Simulation summary

When aluminum boride (AlB2) in P6/mmm (+3.6% shear strain between [11-20] and [1-100]) is calculated with PET-MAD-S 1.6 (machine-learned potential), the E_strain is 7.348 meV/atom and the stress in shear is 7.862 GPa.
When InGaO3 (P63/mmc) is measured, the volume is 11.42 Å³/atom (diffraction). We ran r²SCAN on InGaO3 in P61 and found that its mean atomic volume is 15.8 Å³/atom.
We ran rigid-ion Morse (force field) on barium cobalt oxide (BaCoO2) in Cmme (+1.5% biaxial strain in the (010) plane, other dimensions held) and found that its E_strain is 4.453 meV/atom and its average in-plane normal stress (+ tensile, − compressive) is 3.015 GPa.
We ran SevenNet-0 (machine-learned potential) on Cd2OSe in P4/nmm and found that its mean atomic volume is 19.2 Å³/atom.
When Ac2SeH4 in R-3m (on the lattice of Ac2SH4) is calculated with HSE06, the theoretical E_gap is 3.56 eV.
As measured, Mn2O3 (R-3) has a volume of 9.87 Å³/atom (diffraction). We ran SevenNet-l3i5 (machine-learned potential) on manganese oxide (Mn2O3) in R-3 and found that its mean atomic volume is 10.5 Å³/atom.
We ran PET-OMAD-S (machine-learned potential) on HfZrS2Se2 in Pm (remark: doubtful: it includes the strain energy of another functional's geometry) and found that its relative energy E_rel (reference: Cm ordering) is 0.011 meV/atom.
We ran PBEsol on CoPd2Zn in P4mm (+1.5% biaxial strain in the (001) plane) and found that its magnetization M is 0.45 μB per atom.
When lanthanum bromide (LaBr3) in R-3 is calculated with r2SCAN+D3(BJ), the c13 is 2.74 GPa, the c33 is 12.44 GPa, the c44 is 3.00 GPa and the VRH Poisson's ratio is 0.348.
When CsRb3P2F10 in Pmm2 is calculated with PBEsol, the min. optical phonon freq. at Γ (imag. as negative) is 38.03 cm^-1, the direction-averaged optical dielectric constant is 2.207 and the n_avg (long-wavelength limit, mean over directions) is 1.486.
We ran r²SCAN on ruthenium iron zinc carbide (RuFe2ZnC) in P4/mmm and found that its mean atomic volume is 11.7 Å³/atom.
When SrCl2 (Fm-3m) is measured, the band gap is 7.5 eV. We ran HSE06+D3 on strontium chloride (SrCl2) in P-3m1 and found that its theoretical lowest direct bandgap is 6.518 eV and its relative energy vs. the P63/mmc polymorph is -114.3 meV/atom.